DFT results

## PdPtMnTe6 [P312]
MACE-MPA-0 (machine-learned potential) results
E$_f$: -0.34 eV atom⁻¹

## ordered In$_{0.75}$Ga$_{0.25}$S [P3m1, No. 156], on the lattice of In3GaSe4
PBEsol+D3(BJ) results
calculated electronic band gap: 0.42 eV

## GeS2 [I-42d], +2% biaxial strain in the (100) plane, other dimensions held
DFT (LDA) results
calculated electronic band gap: 2.33 eV
experiment: unstrained GeS2 (phase not stated): band gap 3.4 eV

## HfZr$_2$MoN$_4$ [C2, No. 5]
DFT-PBEsol results
mean Mo-site bond distance (CN = 6): 2.248 Å

## Ge$_5$Si$_{10}$C [P3m1, No. 156], +2% biaxial strain in the (0001) plane
LAK results
calculated electronic band gap: 0.00 eV

## Ag2HgSnSe4 [Pmn21]
hybrid DFT (HSE06) results
calculated electronic band gap: 0.46 eV

## WPt$_6$Ti$_5$ [Cmmm, No. 65]
DFT (LDA) results
D(E) averaged from about 0.4 eV below to about 0.4 eV above E$_F$: 0.839 states/eV per atom

## AuSnBi [F$\bar{4}$3m, No. 216]
rev-vdW-DF2 results
atomic volume: 27.3 Å³/atom

## Na2MnF6 [P-31m], spins alternating (0001) planes
hybrid DFT (HSE06) results
magnetic moment: 0.00 μB per atom

## Fe2TlTe3 [Cmcm]
DFT-PBEsol results
E$_f$: -0.02 eV atom⁻¹

## Ta6Al7 [R-3m], -1% uniaxial strain along [11-20]
DFT-PBEsol results
D(E) averaged from about 0.4 eV below to about 0.4 eV above E$_F$: 0.583 states/eV per atom
strain energy: 1.340 meV atom⁻¹
uniaxial stress (tension positive): -2.712 GPa

## C$_{14}$H$_{10}$N$_2$ [P2$_1$/c, No. 14]
PBEsol+D3 results
atomic volume: 8.5 Å³/atom
experiment: volume 9.51 Å³/atom (296 K, diffraction)

## Ge$_4$Zn$_2$O$_4$Br$_3$Cl [P1, No. 1], at 2 GPa
r²SCAN+rVV10 results
calculated electronic band gap: 2.49 eV

## Rb$_2$TlPO$_4$ [Imm2, No. 44], on the lattice of K2TlPO4
G0W0+BSE results
median of the optical transition energies: 9.195 eV

## ordered GeSe$_{0.25}$Te$_{0.75}$ [Pm, No. 6], +1.6% uniaxial strain along [100]
rev-vdW-DF2 results
atomic volume: 27.1 Å³/atom

## V$_2$Sn$_3$Se$_{10}$ [P$\bar{3}$m1, No. 164], at 4 GPa
PBEsol+DMFT results
largest long-lived d-shell local moment in the paramagnetic state: 1.194 μB
max. d-shell μ$_{inst}$: 2.076 μB
effective mass enhancement: 1.993

## GdSc$_2$ZnN [P4/mmm, No. 123], at 7.5 GPa
DFT-PBEsol results
lattice constant a: 4.289 Å
lattice parameter c: 4.627 Å
density: 6.371 g/cc
average nearest-neighbor distance ⟨d$_{NN}$⟩: 2.356 Å
shortest Sc–neighbor distance in the first coordination shell: 2.144 Å
distance from Sc to its farthest first-shell neighbor: 2.144 Å

## MoO$_2$ [Pa$\bar{3}$, No. 205], +3.6% shear strain between [001] and [110]
DFT (r2SCAN) results
average nearest-neighbor distance ⟨d$_{NN}$⟩: 2.030 Å
shortest Mo–neighbor distance in the first coordination shell: 2.020 Å
distance from Mo to its farthest first-shell neighbor: 2.075 Å

## PtZr$_3$S$_6$Se$_2$ [R$\bar{3}$m, No. 166]
MACE-MPA-0+D3(BJ) (machine-learned potential) results
Voigt–Reuss–Hill shear modulus: 18.50 GPa
polycrystalline Young's modulus (Hill): 48.38 GPa
elastic stiffness coefficient c$_{11}$: 75.28 GPa
elastic stiffness coefficient c$_{12}$: 26.96 GPa
elastic stiffness coefficient c$_{13}$: 25.13 GPa
elastic stiffness coefficient c$_{33}$: 71.73 GPa

## Ti$_3$Cu$_4$ [I4/mmm, No. 139], -2.4% uniaxial strain along [001], other dimensions held
DFT-PBEsol results
magnetic moment: 0.05 μB per atom

## ordered Be$_2$Hf$_{0.25}$Ti$_{0.75}$ [Fmmm, No. 69]
r²SCAN-L results
remark: doubtful: it includes the strain energy of another functional's geometry
E$_f$: -0.17 eV atom⁻¹

## Ru$_6$CoNi$_3$ [P4mm, No. 99], -3.6% biaxial strain in the (001) plane
vdW-DF-cx results
magnetic moment: 0.09 μB per atom

## NbCoCu$_4$ [F$\bar{4}$3m, No. 216], +3% biaxial strain in the (001) plane, other dimensions held
HSEsol results
strain energy: 28.00 meV atom⁻¹
mean in-plane stress (negative in compression): 11.55 GPa

## BaIrCu$_2$ [R$\bar{3}$m, No. 166]
DFT-PBEsol results
atomic volume: 21.0 Å³/atom